First-principles data

monoclinic Li6Sr4TaNbN8 in No. 5 | rMGGAC | calculated energy band gap 3.30 eV
triclinic ScICl in No. 1, biaxially strained by -1.5% in the (001) plane | LDA | calculated energy band gap 0.00 eV
wurtzite-stannite Cu2HgGeS4 in No. 31 | r2SCANh | calculated energy band gap 1.07 eV [lab value: band gap = 1.6 eV (high-temperature orthorhombic)]
MgZrTe2 in P63/mmc | optB88-vdW | calculated energy band gap 0.34 eV
BaSrZn2Cl8 in I-4 | DD-r2SCANH | calculated energy band gap 7.66 eV
CaPt2ZnGe in P4/nmm, on the lattice of CaPt2ZnSi | HSE06 | calculated energy band gap 0.00 eV
rhombohedral CsRbO8BrCl in No. 160 | LDA | calculated energy band gap 3.16 eV
tetragonal YZrCo2 in No. 123 | HSE06 | calculated energy band gap 0.00 eV
Mn4Co8ZnIn3 in Pm-3m | HISS | calculated energy band gap 0.00 eV
cubic Ni7Mg in No. 225, biaxially strained by +1% in the (001) plane, cell otherwise fixed | WC | calculated energy band gap 0.00 eV
SnO2 in Fd-3m | HSE06@PBE | calculated energy band gap 3.64 eV [lab value: SnO2 (rutile, P42/mnm): band gap = 3.8 eV (powder, UV-vis-NIR diffuse reflectance)]
tetragonal BaCaAg2Te2F2 in No. 99, in the unit cell of BaSrAg2Te2F2 | evGW0@r2SCAN | calculated energy band gap 2.41 eV